Simulation summary

According to HSE06 + spin-orbit coupling, conduction-band electrons in Ba₂Zr₇O₁₆ [No. 148] has a 600 K Seebeck coefficient when doped to 1e+18 carriers per cubic centimeter of -716 μV/K, a 600 K Seebeck coefficient when doped to 1e+19 carriers per cubic centimeter of -518 μV/K, a 600 K Seebeck coefficient when doped to 1e+20 carriers per cubic centimeter of -319 μV/K and a 600 K Seebeck coefficient when doped to 1e+21 carriers per cubic centimeter of -119 μV/K.
At the r2SCAN meta-GGA level, BaSrPtO₃ [No. 12] shows a root-mean-square displacement of Ba along one axis at 298 K of 0.080 angstrom, a root-mean-square displacement of Sr along one axis at 298 K of 0.091 angstrom, a root-mean-square displacement of Pt along one axis at 298 K of 0.064 angstrom and a root-mean-square displacement of O along one axis at 298 K of 0.116 angstrom.
At the HSE06 + spin-orbit coupling level, B8 MgTe shows an intrinsic S at 600 K of -487 μV/K and an intrinsic S at 900 K of -363 μV/K.
According to r2SCAN+rVV10, Tl₂PbZrS₄ [No. 15] has an atomic volume of 25.4 Å^3/atom. When Tl2PbZrS4 (C2/c) is measured, the volume is 25.31 Å³/atom (296 K, diffraction).
According to r2SCAN meta-GGA, CaLaPt₂ [No. 38] has an ω_p of 4.0 eV, a root-mean-square Fermi velocity of 0.55 ×10⁶ m/s, a logarithmic average phonon frequency ω_log of 9.6 meV, an Allen–Dynes root-mean-square phonon frequency ω_2 of 12 meV, an electron-phonon coupling constant λ times mean square phonon energy of 37 meV² and a phonon energy at which the cumulative electron-phonon coupling λ(ω) reaches half its total of 9.7 meV.
According to r2SCAN meta-GGA, Rb4CuSi2O7 [P-1] (at 300 K) has a median group speed of heat-carrying modes in the direction of poorest heat conduction of 1.3 km s⁻¹ and a median τ of heat-carrying phonons along the direction of lowest κ of 4.7 ps.
At the r2SCAN+U level, YMoO₃ [No. 62] shows an averaged Y self-IFC of 201 N/m, an averaged Mo self-IFC of 387 N/m and an averaged O self-IFC of 186 N/m.
At the r2SCAN meta-GGA level, Fe₅Ni₂ [No. 139] shows a phonon free energy at 50 K of 39 meV per atom, a phonon free energy at 100 K of 37 meV per atom, a phonon free energy at 200 K of 23 meV per atom, a phonon free energy at 298 K of 0.0 meV per atom, a phonon free energy at 600 K of -115 meV per atom and a phonon free energy at 1000 K of -325 meV per atom.
At the r2SCAN meta-GGA level, KHC3O2 [P21/c] shows a phonon free energy at 50 K of 141 meV per atom, a phonon free energy at 100 K of 139 meV per atom, a phonon free energy at 200 K of 130 meV per atom, a phonon free energy at 298 K of 116 meV per atom, a phonon free energy at 600 K of 46 meV per atom and a phonon free energy at 1000 K of -91 meV per atom.
According to r2SCAN meta-GGA, AgZn₂GaS₄ [No. 121] (at T = 300 K) has a κ_L along a of 4.8 W/m·K, a b-axis lattice thermal conductivity of 4.8 W/m·K and a lattice thermal conductivity κ_l in the c direction of 4.2 W/m·K.
At the r2SCAN+rVV10 level, SrCdGeS4 [Ama2] shows a shortest Ge–S distance of 2.19 angstrom, a shortest Cd–S distance of 2.46 angstrom and a shortest Sr–S distance of 3.02 angstrom.
According to r2SCAN + spin-orbit coupling, hole carriers in CuPtGaO₄ [No. 74] (remark: The undoped crystal's own electrons and holes change the coefficient by 10 μV/K or more up to 10¹⁹ per cm³ at 600 K and up to 10²⁰ at 900 K, and the second set's often at heavier doping and lower temperature too. Those values, of which some even have their sign reversed, hang on the gap, and on giving electrons and holes the same relaxation time. r2SCAN usually makes a gap too narrow. HSE06 gives these bands a gap of 1.43 eV; The holes are so heavy that they may hop rather than move in bands, which the calculation assumes) has a 600 K Seebeck coefficient when doped to 1e+18 carriers per cubic centimeter of -347 μV/K, a 600 K Seebeck coefficient when doped to 1e+19 carriers per cubic centimeter of 159 μV/K, a 600 K Seebeck coefficient when doped to 1e+20 carriers per cubic centimeter of 433 μV/K and a 600 K Seebeck coefficient when doped to 1e+21 carriers per cubic centimeter of 250 μV/K.